Benchmark for Y2Fe17 (R-3m)

### Net moment
| source | value | notes |
|---|---|---|
| DFT (PBEsol) | 1.579 μB/atom | calculated |
| DFT (r2SCAN) | 2.166 μB/atom | calculated |
| hybrid DFT (HSE06) | 2.298 μB/atom | calculated |
| BEEF-vdW | 1.785 μB/atom | calculated |
| measured | 1.737 μB | saturation moment per atom, 10 K, neutron powder diffraction |
| measured | 1.79 μB | saturation moment per atom, Th2Zn17 type |
| measured | 1.768 μB | saturation moment per atom, powder, 4.2 K, vibrating sample magnetometer |

### Lattice constant c
| source | value | notes |
|---|---|---|
| DFT (PBEsol) | 12.09 Å | calculated |
| measured | 12.45 Å | (R) rhombohedral |
| measured | 12.38 Å | Th2Zn17 type, X-ray diffraction |
| measured | 12.429 Å | 10 K, neutron powder diffraction |

### Lattice constant a
| source | value | notes |
|---|---|---|
| DFT (PBEsol) | 8.216 Å | calculated |
| measured | 8.48 Å | (R) rhombohedral |
| measured | 8.46 Å | Th2Zn17 type |